First-principles data

r2SCAN meta-GGA run on triclinic Al4 Co1 Ir1 Ti4 [P-1] finished: electronic density of states near the Fermi level (within about 0.4 eV) = 0.637 states/eV per atom, spin polarisation near the Fermi level = 2.63 %, maximum local spin moment = 1.474 Bohr magnetons
r2SCAN meta-GGA run on tetragonal As1 Cu4 [I4/m], uniaxially strained by +2.4% along [110] finished: volume = 13 Å³/atom
r2SCAN meta-GGA run on rhombohedral Al4 As2 Ga1 P3 [R3m] finished: volume = 21 Å³/atom
PET-OMat-S (machine-learned potential) run on TiMoRu3Co3 [P4mm] finished: volume = 13 Å³/atom
DFT (PBEsol) run on Tb2B [R-3m] finished: theoretical density = 7.815 g cm⁻³, avg. NN distance rNN = 2.535 Å, length of lattice vector a = 3.674 Å, c = 17.92 Å, average nearest-neighbor distance at the 3-coordinate Tb site = 2.535 Å
r2SCAN meta-GGA run on hexagonal Ga1 Hf1 Pd1 [P-6m2] finished: lowest zone-center optical phonon frequency (negative if imaginary) = 95.36 1/cm
r2SCAN meta-GGA run on tetragonal Cu2 Sr1 Te2 [I4/mmm] finished: hole conductivity effective mass (directional harmonic mean) = 0.505 m₀
DFT (PBEsol) run on rhombohedral Al1 Lu1 S6 Y2 [R3] finished: low-frequency dielectric constant = 17
DFT (PBEsol) run on tetragonal C1 Fe2 Ga2 Y1 [P4/mmm], (001) in-plane biaxial strain of +1.5% (remark: without LO-TO splitting) finished: ω_max(Γ) = 494 1/cm
PET-OMAD-S (machine-learned potential) run on rhombohedral Al1 B3 Ga1 N5 [R3m], under 20 GPa pressure (remark: without LO-TO splitting) finished: ω_max(Γ) = 1265 1/cm
r2SCAN meta-GGA run on wurtzite GaAs [P6_3mc], (11-20) in-plane biaxial strain of -1% finished: length of lattice vector a = 3.969 Å, c = 6.523 Å, theoretical density = 5.356 g cm⁻³, avg. NN distance rNN = 2.435 Å, min. As–1NN distance = 2.435 Å, distance from arsenic to the furthest atom in its first coordination sphere = 2.445 Å; vs observed: unstrained GaAs (F-43m): density = 5.32 g/cm³ (semi-insulating); unstrained GaAs (P63mc): a = 3.989, c = 6.564 Å (powder)
DFT (PBEsol) run on rhombohedral ordered Mg0.8Zn0.2S [R3m], in the Mg4ZnSe5 lattice finished: low-frequency dielectric constant = 9
DFT-LDA run on trigonal C1 La1 N2 O2 Y1 [P3m1] finished: formation energy = -2.4 eV atom⁻¹
evGW0@PBEsol run on tetragonal ordered MgS0.5Se0.5 [I-42d] finished: theoretical minimum direct energy gap = 4.567 eV
HSE06 hybrid DFT run on trigonal O6 P2 Ra1 [P-31m], in the RaAs2O6 lattice finished: theoretical band gap = 5.2 eV
r2SCAN meta-GGA run on trigonal Mg2 Na2 O7 Si2 [P-31m] finished: volume = 11 Å³/atom